Simulation summary

CoNiAl2 (P4/mmm), +1.2% biaxial strain in the (100) plane by DFT-PBEsol (remark: without LO-TO splitting) → top optical phonon 375 cm-1
tetragonal ordered InAs$_{0.5}$P$_{0.5}$ (P$\bar{4}$m2, #115) by DFT (LDA) (remark: without LO-TO splitting) → top optical phonon 304 cm-1
tetragonal ordered CsCl$_{0.5}$Br$_{0.5}$ (P4/mmm, #123), biaxially strained by +3.6% in the (001) plane, cell otherwise fixed by PBE+D3(BJ) (remark: without LO-TO splitting) → top optical phonon 111 cm-1
rhombohedral ordered Ga$_{0.5}$Al$_{0.5}$P (R3m, #160) by DFT-PBE (remark: without LO-TO splitting) → top optical phonon 426 cm-1
monoclinic NiVSbO$_{6}$ (Cc, #9) by SevenNet-l3i5 (machine-learned potential) (remark: not the ground state; without LO-TO splitting) → top optical phonon 882 cm-1
tetragonal Ca$_{2}$HfZrO$_{6}$ (P4/mmm, #123) by DFT-PBE (remark: without LO-TO splitting) → top optical phonon 800 cm-1
zinc-blende Si$_{0.5}$Ge$_{0.5}$ (F$\bar{4}$3m, #216), under uniaxial strain of -2% in the [111] direction by DFT-PBEsol (remark: without LO-TO splitting) → top optical phonon 420 cm-1; vs expt.: Si0.5Ge0.5 (diamond-type random alloy, Fd-3m): highest zone-centre phonon 490 cm⁻¹ (film, 300 K, Raman scattering)
trigonal MgCd$_{2}$SeTe$_{2}$ (P3m1, #156) by PET-MAD-S 1.6 (machine-learned potential) (remark: without LO-TO splitting) → top optical phonon 298 cm-1
tetragonal La$_{2}$O$_{2}$Te (I4/mmm, #139), constrained to the Gd$_{2}$O$_{2}$Te lattice by DFT-r2SCAN (remark: without LO-TO splitting) → top optical phonon 476 cm-1
rhombohedral Sb (R$\bar{3}$m, #166) by PBE+D3 (remark: without LO-TO splitting) → top optical phonon 146 cm-1; vs expt.: highest zone-centre phonon 149.2 cm⁻¹ (rhombohedral beta-phase (grey arsenic type), Raman spectroscopy)
Li4AgInPb2 (R-3m) by PET-OMat-S (machine-learned potential) (remark: without LO-TO splitting) → top optical phonon 303 cm-1
cubic Rb$_{2}$SnBr$_{6}$, under biaxial strain of +0.5% in the (110) plane by DFT-PBE (remark: without LO-TO splitting) → top optical phonon 199 cm-1
trigonal Mn$_{5}$HgTe$_{6}$ (P3m1, #156) by MACE-MPA-0 (machine-learned potential) (remark: without LO-TO splitting) → top optical phonon 171 cm-1
tetragonal SrCaSn$_{2}$O$_{6}$ (P4/mmm, #123) by CHGNet 0.3.0 (machine-learned potential) (remark: without LO-TO splitting) → top optical phonon 732 cm-1
PtFe (Pm-3m) by DFT (LDA) (remark: not the ground state; without LO-TO splitting) → top optical phonon 170 cm-1
rhombohedral GaAlAsSb (R3m, #160), under biaxial strain of -1% in the (0001) plane by DFT-PBE (remark: without LO-TO splitting) → top optical phonon 321 cm-1
rhombohedral LaAlO$_{3}$ (R$\bar{3}$c, #167) by PET-OMat-S+D3(BJ) (machine-learned potential) (remark: without LO-TO splitting) → top optical phonon 753 cm-1
lithium niobite (LiNbO$_{2}$), under biaxial strain of +3% in the (0001) plane by DFT-PBEsol (remark: without LO-TO splitting) → top optical phonon 665 cm-1
rhombohedral Zr$_{5}$Al$_{2}$C$_{3}$ (R$\bar{3}$m, #166) by PET-MAD-S 1.6 (machine-learned potential) (remark: without LO-TO splitting) → top optical phonon 606 cm-1
cubic perovskite CsCaCl3 (Pm-3m) by DFT-PBE (remark: without LO-TO splitting) → top optical phonon 236 cm-1
orthorhombic PbCd$_{2}$Te$_{3}$ (Imm2, #44) by SevenNet-l3i5 (machine-learned potential) (remark: without LO-TO splitting) → top optical phonon 134 cm-1
tetragonal MoCSi (I4mm, #107), under biaxial strain of -1.6% in the (001) plane by PET-OMat-S (machine-learned potential) (remark: without LO-TO splitting) → top optical phonon 450 cm-1
tetragonal SrSnTi$_{2}$Se$_{6}$ (P4/mmm, #123) by MACE-MPA-0 (machine-learned potential) (remark: without LO-TO splitting) → top optical phonon 219 cm-1
cubic TiSi$_{2}$ (Fm$\bar{3}$m, #225) by PET-OMat-S (machine-learned potential) (remark: without LO-TO splitting) → top optical phonon 308 cm-1